First-principles data

Crystal & Symmetry & System & Functional & Remark & Result & observed \\
\hline
HfTiFe3Sb2 & P1 & - & DFT-PBEsol & doubtful & CBM effective mass 3.47 m_e & - \\
IrCo₆Ge₄ & P3m1 & - & DFT-PBEsol & - & E_form -0.10 eV/atom & - \\
NdBiTe & P4/nmm & - & DFT-PBEsol & doubtful: the run may have ended in a false, metastable or unconverged electronic or spin state & crystallographic density Dx 8.954 g/cm3; nearest-neighbor distance averaged over all atoms 3.163 Å; unit cell dimension a 4.415 Å; lattice parameter c 9.149 Å; mean bond length between the Nd site and its 9 nearest neighbours 3.307 Å & a = 4.425, c = 9.377 Å (ZrSiS-type tetragonal, 300 K, powder XRD) \\
trirutile Ta₂MgO₆ & - & -3% uniaxial strain along [110] & vdW-DF3-opt1 & - & calculated lowest direct bandgap 3.147 eV & unstrained Ta2MgO6 (P42/mnm): band gap = 4.28 eV (absorption edge in optical transmission) \\
CuYTe₂ & P3̄m1 & - & DFT-r2SCAN & - & orientationally averaged effective hole mass (harmonic average) 0.262 m_e; isotropic shear modulus μ (Hill approximation) 19.21 GPa; E_VRH 51.79 GPa; stiffness matrix element C11 92.19 GPa; stiffness matrix element C12 34.08 GPa & - \\
Ga₂Ru₈TaZr₅ & P2/m & +2.4% biaxial strain in the (100) plane, other dimensions held & HISS & - & calculated energy gap 0.00 eV & - \\
MoW₃O₁₂ & I4mm & +2% biaxial strain in the (110) plane & DFT-PBEsol & doubtful & orientationally averaged effective hole mass (harmonic average) 1.639 m_e & - \\
Ga₂Sc₃N₅ & I4̄m2 & - & DFT-r2SCAN & - & unit cell dimension a 3.341 Å; lattice parameter c 23.75 Å; crystallographic density Dx 4.315 g/cm3; nearest-neighbor distance averaged over all atoms 2.039 Å; shortest N–neighbor distance in the first coordination shell 1.983 Å; largest N–ligand distance in the first coordination shell 2.100 Å & - \\
ZrPdCoSi₂ & C2 & - & PET-OMat-S (machine-learned potential) & - & mean atomic volume 14.8 Å³/atom & - \\
Mn₃BeTe₄ & P4̄m2 & +1.5% uniaxial strain along [110] & DFT-r2SCAN & - & net magnetic moment μ 0.00 Bohr magnetons per atom & - \\
TiRh3 & P63/mmc & - & MACE-MPA-0 (machine-learned potential) & - & mean atomic volume 14.2 Å³/atom & TiRh3 (Pm-3m): volume = 13.96 Å³/atom (diffraction) \\
C₁₀H₆O₆ & C2/c & at 0.5 GPa & GW (G₀W₀@HSE06) & - & calculated lowest direct bandgap 5.016 eV & - \\